DFT results

Calculations on Pd with EAM (force field) yield an arithmetic mean of the Voigt and Reuss shear moduli of 49.39 GPa, a Young's modulus E in the Hill approximation of 136.6 GPa, an elastic stiffness coefficient c11 of 232.8 GPa, an elastic stiffness coefficient c12 of 175.7 GPa, an elastic stiffness coefficient c44 of 71.31 GPa and a Poisson's ratio νH in the Hill approximation of 0.383. Experimentally, it has a shear modulus of 44 GPa (ultrasonic pulse-echo overlap), a Young's modulus of 113 GPa (fcc), a C11 of 227.1 GPa (single crystal, 300 K), a C12 of 176 GPa (cubic, single crystal), a C44 of 71.2 GPa (0 K, adiabatic) and a Poisson's ratio of 0.39 (fcc, 298 K, annealed).
Calculations on NbW3Mo (Fmm2, No. 42) (pressure: 4 GPa) with MS-PBEl yield a calculated electronic band gap of 0.00 eV.
Calculations on SiO2 (Cc) (+4.5% shear strain between [010] and [001]) with PBEsol yield an electron effective mass of 0.55 m0. Experiment gives SiO2 (amorphous) an electron mass of 0.5 m_e (film, tunnelling effective mass, thermally grown thin oxide, Fowler-Nordheim tunnelling).
With PBEsol, we obtain for Co4Ge (C2/c) (no spin) an average volume per atom of 10.7 A^3/atom.
Calculations on YSc6InN8 (C2/m, No. 12) with PET-OMat-S+D3(BJ) (machine-learned potential) yield an average volume per atom of 11.8 A^3/atom.
Calculations on BaInVF6 (P3m1, No. 156) (up-up-down magnetic order) with HSE06 yield a calculated electronic band gap of 3.25 eV.
Calculations on ScAuAg (P4/mmm, No. 123) with LDA yield a N(E) within ~0.2 eV of EF of 0.378 states/eV per atom.
Calculations on C12H12Br2Cl2CuN2 (P-1) (+3% biaxial strain in the (001) plane) with r2SCAN+D4 yield a total magnetic moment per atom of 0.03 μB/atom.
Calculations on TiNiAl4 (P-1) with r2SCAN+rVV10 yield a N(E) within ~0.4 eV of EF of 0.481 states/eV per atom.
With LDA, we obtain for B19 MoRh a N(E) within ~0.2 eV of EF of 0.795 states/eV per atom and an avg. Fermi velocity vF of 5.044 10⁵ m/s.
With AM05, we obtain for Ti2Cr2N3 (I4/mmm, No. 139) a N(E) within ~0.2 eV of EF of 0.604 states/eV per atom.
Calculations on ordered KAu2As0.5P0.5 (C2, No. 5) (C2-type ordering) with PBEsol yield an average volume per atom of 31.0 A^3/atom.
With HSE06, we obtain for Ca2ScAgS4 (P2/m, No. 10) (+1.2% uniaxial deformation along [100]) a length of lattice vector a of 6.756 Å, a lattice constant b of 3.910 Å, a c-axis length of 6.825 Å, a ρ of 3.530 g/cm³, an average distance from each atom to its closest neighbor of 2.696 Å and a minimum first-shell coordination distance d_min of Ca of 2.754 Å.
Calculations on ordered Mg0.5Hg0.5S0.75Te0.25 (R3m, No. 160) with vdW-DF-C09 yield an average volume per atom of 26.3 A^3/atom.
With PBEsol, we obtain for ordered Sn0.25Ge0.75O2 (C2/m, No. 12) (+1% uniaxial deformation along [100]) an average volume per atom of 10.1 A^3/atom.
Calculations on Cd3Be2STe4 (Cm, No. 8) (shear strain of +3% between the [010] and [100] directions) with PBEsol yield a directionally averaged hole effective mass (harmonic mean) of 0.270 m0, a strain energy Es of 1.219 meV per atom and a stress in shear of 0.486 GPa.
Calculations on Li4CdN2 (C2/m, No. 12) (under biaxial strain of +1.2% in the (0001) plane) with PBEsol yield a directionally averaged hole effective mass (harmonic mean) of 1.163 m0, a median optical transition energy of 3.638 eV, a strain energy Es of 1.014 meV per atom and a mean in-plane stress σ∥ (positive = tensile) of 1.586 GPa.
Calculations on In2AlPAs2 (P3m1, No. 156) (pressure: 3 GPa) with SCAN yield an average volume per atom of 24.4 A^3/atom.
Calculations on ScHfAu4Si2 (Amm2, No. 38) (under biaxial strain of -2.4% in the (001) plane) with r2SCAN yield a maximum first-shell Si–neighbour separation r_max of 2.994 Å and a strain along the (001) plane normal of 2.616 %.
Calculations on ordered Zn0.5Hg0.5S0.5Se0.5 (P3m1, No. 156) with HSEsol yield a calculated electronic band gap of 1.16 eV.
With HSE06, we obtain for Li7Mn5O12 (P2/m) (-1% biaxial strain in the (100) plane) a total magnetic moment per atom of 0.50 μB/atom.
With SevenNet-0 (machine-learned potential), we obtain for Li2BaPH (Cmcm, No. 63) an arithmetic mean of the Voigt and Reuss shear moduli of 22.98 GPa, a Young's modulus E in the Hill approximation of 57.00 GPa, a Poisson's ratio νH in the Hill approximation of 0.240, a polycrystalline P-wave velocity of 4.516 km/s, a polycrystalline transverse sound velocity of 2.642 km/s and an elastic-constant Debye temperature TD of 329.9 K.
With PBEsol, we obtain for Nb2Mn3Au (P63/mmc, No. 194) a softest optical mode frequency at q = 0 (negative if unstable) of 60.74 cm⁻¹.
With MACE-MPA-0 (machine-learned potential), we obtain for NbVB6 (Cm, No. 8) an average volume per atom of 8.6 A^3/atom.
With MACE-MPA-0 (machine-learned potential), we obtain for CuNbMo14 (Cmmm, No. 65) an average volume per atom of 15.7 A^3/atom.
With PET-OMat-S (machine-learned potential), we obtain for Ti3NbN (Pm-3m, No. 221) (remark: without LO-TO splitting) a highest optical phonon frequency at Γ of 570 cm⁻¹.
Calculations on CH4N2O (P21212, No. 18) with TASK yield a directionally averaged hole effective mass (harmonic mean) of 3.142 m0.
With PBEsol, we obtain for Hf6NO (R-3, No. 148) a N(E) within ~0.2 eV of EF of 0.501 states/eV per atom, an arithmetic mean of the Voigt and Reuss shear moduli of 85.83 GPa, a Young's modulus E in the Hill approximation of 218.2 GPa, an elastic stiffness coefficient c11 of 266.8 GPa, an elastic stiffness coefficient c12 of 106.8 GPa and an elastic stiffness coefficient c13 of 105.8 GPa.
Calculations on InAlS2Se (Cmc21, No. 36) (under biaxial strain of +3% in the (010) plane) with DD-r2SCANH yield a calculated electronic band gap of 2.63 eV.
Calculations on CuGa2PS2 (I-4m2) (+4.5% uniaxial strain along [001]) with HSE06 yield a length of lattice vector a of 3.738 Å, a c-axis length of 16.99 Å, a ρ of 4.170 g/cm³, an average distance from each atom to its closest neighbor of 2.337 Å, a minimum first-shell coordination distance d_min of S of 2.329 Å and a maximum first-shell S–neighbour separation r_max of 2.355 Å.
Calculations on Cu3As2O8 (P-1) (-2.25% uniaxial strain along [100], other dimensions held) with r2SCAN (remark: not the ground state) yield a largest on-site spin moment of 0.725 Bohr magnetons, a strain energy Es of 3.040 meV per atom and a uniaxial tensile stress (negative in compression) of -3.676 GPa.
With rVV10, we obtain for rhombohedral BN (pressure: 1.5 GPa) a calculated min. direct gap of 4.668 eV. When BN (hexagonal (layered), P63/mmc) is measured, the smallest direct gap is 6.42 eV (film, 300 K, photocurrent excitation spectroscopy).